Calculated properties

Compound & Space group & System & Theory & Result & measured \\
\hline
HfNbCN & P4/mmm & - & PET-MAD-S 1.6 (machine-learned potential) & K$_{0}$ 249 GPa & - \\
strontium hafnate (SrHfO$_{3}$) & Imma & +0.5% [100] uniaxial strain & GGA-PBEsol & volume 13.5 Å^3/atom & - \\
TaNbMo4P6 & Cm & - & r²SCAN & volume 14.9 Å^3/atom & - \\
ordered In$_{1.5}$Ga$_{0.5}$O$_{3}$ & R3 & sheared by +1.12% between the [0001] and [11$\bar{2}$0] axes & TPSS & computed electronic band gap 1.21 eV & - \\
Sn3Si5 & P-43m & - & GW (G0W0@PBEsol) & computed electronic band gap 0.82 eV & - \\
h-BN & P63/mmc & - & LDA & volume 8.6 Å^3/atom & volume 9.04 Å³/atom (diffraction) \\
LaY$_{2}$GaO$_{6}$ & P3m1 & - & MACE-MPA-0 (machine-learned potential) & volume 13.7 Å^3/atom & - \\
Sn2SiGe3 & Imm2 & -0.5% biaxial strain in the (001) plane & PET-OMat-S (machine-learned potential) & volume 27.1 Å^3/atom & - \\